Computed values

At the r²SCAN level, RuAgCuO4 (space group Imma) shows a DOS within ~0.4 eV of EF of 0.235 states/eV per atom, a spin polarization near EF of -11.01 % and a largest atomic spin magnetic moment of 1.601 μB.

According to HSE, the (100) surface of tetragonal PtNi2Cu5 (space group I4/mmm) (t_film = 5.4 Å) has a magnetization M of 0.22 μB/atom.

According to HSE, the (100) surface of Li2SrSnSe4 (space group I-42m) (7.0 Å film) has an E_surf of 0.28 J/m^2.

At the GGA-PBEsol level, rhombohedral Ag6NiF8 (space group R-3) shows a length of lattice vector a of 7.050 angstrom and a unit cell dimension c of 13.90 angstrom.

According to LDA, a tellurium-for-sulfur substitution (site 2 of 2) in a sheet of HfS2Br2 (1 in every 12 substituted) (remark: doubtful: it includes the strain energy of another functional's geometry) has an energy of substitution of 1.04 eV.

According to r²SCAN, monoclinic Ba2GeP2 (space group P21/c) has a length of lattice vector a of 8.619 angstrom, a unit-cell edge length b of 9.597 angstrom and a unit cell dimension c of 7.541 angstrom. Experiment gives it a = 8.553, b = 9.515, c = 7.481 Å (on the paper's own axes).

According to HSE, the (101) surface of tetragonal Nb4VIr5 (space group P4/mmm) (t_film = 11.2 Å) has a calculated band gap of 0.00 eV.

At the r²SCAN level, the (11-20) surface of trigonal SrYZn2Ga2 (space group P-3m1) (t_film = 6.7 Å) shows a DOS within ~0.2 eV of EF of 0.786 states/eV per atom.

At the N12 level, orthorhombic Ag2ZnSiS2Te2 (space group Fmm2) shows an atomic volume of 24.6 A^3/atom.

According to HSE06+D3, triclinic NbSeSI2 (space group P-1) has a calculated smallest direct gap of 2.264 eV.

According to r²SCAN, the (10-10) surface of hexagonal Nb2Mn3Al (space group P63/mmc) (t_film = 8.3 Å) (remark: doubtful: it includes the strain energy of another functional's geometry) has an E_surf of 2.65 J/m^2.

According to r²SCAN, Ca2ZnNAs (space group P21/m) has a hole effective mass mh* harmonically averaged over directions of 0.246 m₀.

At the GGA-PBEsol level, C substituting for N in Ca2N (space group R-3m) (1 in 16) shows an energy of substitution of 3.54 eV.

At the r²SCAN level, a lithium-for-silver substitution (site 3 of 3) in orthorhombic AuAg5In2 (space group Pbam) (1 in every 20 substituted) shows a DOS within ~0.4 eV of EF of 0.277 states/eV per atom.

According to PBEsol+DMFT, a nickel-for-chromium substitution in cubic CrIr7 (space group Fm-3m) (1 in every 4 substituted) has a maximum PM-phase persistent d-shell moment of 1.053 μB and an instantaneous d-shell moment (maximum over sites) of 2.328 μB.

At the r²SCAN level, a neutral hafnium-on-aluminum antisite (12-fold site) in tetragonal HfCoAl5 (space group P4/mmm) (28-atom supercell, referenced to the pure elements) shows a defect formation enthalpy ΔHf of 0.94 eV.